Calculated properties

Within r2SCAN meta-GGA, YScRuAg (P4mm) is found to have a volume of 19.9 Å³ per atom.
Within r2SCAN meta-GGA, Ga<sub>2</sub>GeO<sub>4</sub>F<sub>2</sub> (Pnma) is found to have a volume of 10.9 Å³ per atom.
Within r²SCAN+rVV10, Rb<sub>2</sub>BiTe<sub>2</sub> (Cmc2<sub>1</sub>) is found to have a volume of 42.4 Å³ per atom.
Within r2SCAN meta-GGA, Y3NiZn2 (Pnma) is found to have a volume of 22.2 Å³ per atom.
Within r2SCAN meta-GGA, Mo<sub>2</sub>Si (I4/mcm) is found to have a volume of 14.4 Å³ per atom.
RbCmP<sub>4</sub>O<sub>12</sub> (C2/c) was studied in r2SCAN meta-GGA, where its volume equals 13.9 Å³ per atom.
Within r2SCAN meta-GGA, SrLa<sub>8</sub>Co<sub>4</sub> (I4/m) is found to have a volume of 31.9 Å³ per atom.
CuMnSnS4 (Imma) was studied in r2SCAN meta-GGA, where its volume equals 19.3 Å³ per atom.
Ca<sub>2</sub>PdAu (P4/mmm) was studied in r2SCAN meta-GGA, where its volume equals 22.5 Å³ per atom.
Tl<sub>2</sub>InCrBr<sub>6</sub> (P2<sub>1</sub>/c) was studied in r²SCAN+U+rVV10, where its volume equals 31.0 Å³ per atom.
Within r2SCAN meta-GGA, CaIr<sub>2</sub>SiAs (P4/nmm) is found to have a volume of 17.4 Å³ per atom.
NiPdIrO<sub>6</sub> (P-31c) was studied in r²SCAN+U, where its volume equals 10.6 Å³ per atom.
Within r²SCAN+U+rVV10, KPbFe<sub>2</sub>Cl<sub>8</sub> (P1) is found to have a volume of 27.8 Å³ per atom.
MgRh<sub>4</sub>Zn<sub>5</sub> (C2/m) was studied in r2SCAN meta-GGA, where its volume equals 13.6 Å³ per atom.
Ca2LaInSe4 (P2/m) was studied in r²SCAN+rVV10, where its volume equals 28.1 Å³ per atom.
Sr<sub>2</sub>VO<sub>3</sub>(PO<sub>4</sub>) (Cm) was studied in r2SCAN meta-GGA, where its volume equals 15.6 Å³ per atom.
antiperovskite Nd<sub>3</sub>AlC was studied in r2SCAN meta-GGA, where its volume equals 26.6 Å³ per atom.
Within r2SCAN meta-GGA, BaCoGa<sub>3</sub> (Pm-3m) is found to have a volume of 20.5 Å³ per atom.
C<sub>4</sub>H<sub>12</sub>F<sub>6</sub>N<sub>2</sub>Si (C2/c) was studied in r²SCAN+rVV10, where its volume equals 8.3 Å³ per atom. In experiments on it, the volume is 8.86 Å³/atom (293 K, diffraction).
Mn<sub>3</sub>Fe<sub>2</sub>W(PO<sub>4</sub>)<sub>6</sub> (P1) was studied in r²SCAN+U, where its volume equals 12.5 Å³ per atom.
Y<sub>2</sub>RuZn<sub>2</sub> (Immm) was studied in r2SCAN meta-GGA, where its volume equals 20.2 Å³ per atom.
MgMnZrS4 (Imma) was studied in r2SCAN meta-GGA, where its volume equals 21.6 Å³ per atom.
Within r²SCAN+rVV10, SO<sub>3</sub> (Ama2) is found to have a volume of 12.6 Å³ per atom. In experiments on SO3 (Pna21), the volume is 14.34 Å³/atom (diffraction).
Sr<sub>2</sub>AuZn<sub>3</sub>Ge<sub>4</sub> (P-4m2) was studied in r2SCAN meta-GGA, where its volume equals 20.5 Å³ per atom.
Within r²SCAN+rVV10, Cs<sub>3</sub>K<sub>2</sub>TlBr<sub>6</sub> (C2/m) is found to have a volume of 40.8 Å³ per atom.
Na5CoF8 (Cmmm) was studied in r²SCAN+U, where its volume equals 13.9 Å³ per atom.
Within r2SCAN meta-GGA, SrCaMo<sub>2</sub>O<sub>8</sub> (I-4m2) is found to have a volume of 15.8 Å³ per atom.
Within r2SCAN meta-GGA, ScPt<sub>2</sub>Al (Fm-3m) is found to have a volume of 16.0 Å³ per atom.
Within r2SCAN meta-GGA, Mg2IrGa3 (P63/mmc) is found to have a volume of 16.3 Å³ per atom.
Sr<sub>2</sub>YWO<sub>6</sub> (P2<sub>1</sub>/c) was studied in r²SCAN+U, where its volume equals 14.0 Å³ per atom.
Within r2SCAN meta-GGA, Ra<sub>2</sub>PrNbO<sub>6</sub> (C2/m) is found to have a volume of 16.6 Å³ per atom.
Within r2SCAN meta-GGA, Ti<sub>3</sub>Nb<sub>3</sub>Ge<sub>4</sub> (Amm2) is found to have a volume of 16.3 Å³ per atom.